Calculated properties

[r2SCAN+rVV10, with faces that PET-OMat relaxed and DFT didn't] calcium nickel oxide CaNi3O6 in C2/m, #12, face: (0 0 1): formation energy of a 5 nm nanoparticle (slabs relaxed with an MLIP only) = -1.489 eV/atom
[r2SCAN+rVV10] barium aluminum carbide Ba3Al3C16 in P6/mmm, #191: calculated band-gap energy = 0.00 eV
[r2SCAN+D4] Pt2COCl4 in P-1, #2: calculated minimum direct energy gap = 1.89 eV
[DD-RSH-CAM with spin-orbit coupling] cinnabar (HgS): calculated DD-RSH-CAM Eg(min. direct) − Eg(fundamental) = 0.07 eV
[PBE] La5B2N6 in C2/m: mean atomic volume = 15.7 Å^3/atom [measured: volume = 15.60 Å³/atom (diffraction)]
[HSE06] LiScHfO4 in P2/m: calculated minimum direct energy gap = 5.94 eV, calculated density = 5.65 g/cm^3
[PBE] Ta3VO6 in P63/mcm: calculated density = 9.84 g/cm^3, ΔE vs. competing phases = 111 meV/atom, E_coh per atom = 7.14 eV/atom, DOS at EF = 0.29 per eV per atom
[r2SCAN] potassium chromium iodide KCrI3 in Pnma, #62: calculated density = 4.31 g/cm^3, ΔE vs. competing phases = 41 meV/atom, E_coh per atom = 2.64 eV/atom
[HSE06] barium tungsten oxide Ba2WO5 in P4mm, #99: calculated band-gap energy = 4.57 eV [measured: Ba2WO5 (Pnma): band gap = 3.9 eV (powder, UV-vis diffuse reflectance)]
[HSE06] rubidium thallium chloride RbTlCl2 in Fm-3m, #225: calculated band-gap energy = 4.81 eV
[PBE] MnO(SO4) in C2/c: net spin moment = 0.00 Bohr magnetons per atom
[PBE] intermetallic La3Zn8 in Immm, #71: mean atomic volume = 22.1 Å^3/atom
[r2SCAN fit to orders, mean field] chromium oxide CrO in P4_2/mmc, #131, transition: Néel: mean-field T_N from exchange constants fitted to magnetic orderings = 1165 K
[r2SCAN+U] iron oxide FeO in I4_1/acd, #142: calculated density = 5.79 g/cm^3, ΔE vs. competing phases = 12 meV/atom [measured: FeO (wüstite, Fm-3m): density = 5.9 g/cm³]
[r2SCAN] barium magnesium silicide BaMgSi in P-62m, #189: mean atomic volume = 28.7 Å^3/atom [measured: BaMgSi (P4/nmm): volume = 27.88 Å³/atom (diffraction)]
[PBE] intermetallic Zr2Au in I4/mmm, #139: K0 = 121 GPa
[r2SCAN] MgBeSe2 in I-42d: net spin moment = 0.00 Bohr magnetons per atom
[HSE06+D3] GeBr3 in C2/m, #12: formation energy = -0.63 eV/atom
[r2SCAN] intermetallic GdPt in Cmcm, #63: formation energy = -1.28 eV/atom [measured: GdPt (Pnma): formation enthalpy = -218.6 kJ/mol, or -1.133 eV/atom (powder, direct synthesis calorimetry)]
[HSE06] TlHg2SbTe4 in P-3m1, #164: calculated minimum direct energy gap = 0.72 eV
[r2SCAN+rVV10] SnSO4 in P21/m: calculated density = 4.09 g/cm^3, E_coh per atom = 4.49 eV/atom [measured: SnSO4 (Pnma): density = 4.15 g/cm³ (experimental, not X-ray)]
[PBE] BP3N6 in Cc, #9, no spin: formation energy = -0.34 eV/atom
[r2SCAN] erbium nickel antimonide Er2NiSb2 in P-4m2, #115: mean atomic volume = 24.0 Å^3/atom
[HSE06] thallium bismuth selenide TlBiSe2 in R-3m, #166: calculated band-gap energy = 0.50 eV
[r2SCAN] intermetallic Na2CdPb in P6_3/mmc, #194: formation energy = -0.24 eV/atom
[r2SCAN+U] silver uranium oxide Ag4U3O11 in P4/mmm, #123: net spin moment = 0.00 Bohr magnetons per atom
[PBE] intermetallic BaPt2Cd2 in I4/mmm, #139: net spin moment = 0.00 Bohr magnetons per atom
[r2SCAN+D4] GeB2O3F2 in P31m, #157: formation energy = -2.46 eV/atom
[r2SCAN] Li7Rh6IrB4 in Cmmm: calculated density = 6.73 g/cm^3, E_coh per atom = 4.63 eV/atom, DOS at EF = 0.321 per eV per atom
[r2SCAN+rVV10] ordered Ba0.5Sr0.5I2 in Pm, #6: net spin moment = 0.00 Bohr magnetons per atom
[diffusion Monte Carlo on cohesion (with LDA's fixed nodes)] rosiaite-type CaSb2O6: DMC cohesive energy = 4.81 eV/atom
[HSE06] lanthanum lutetium chloride La2LuCl9 in P6_3, #173: calculated band-gap energy = 6.25 eV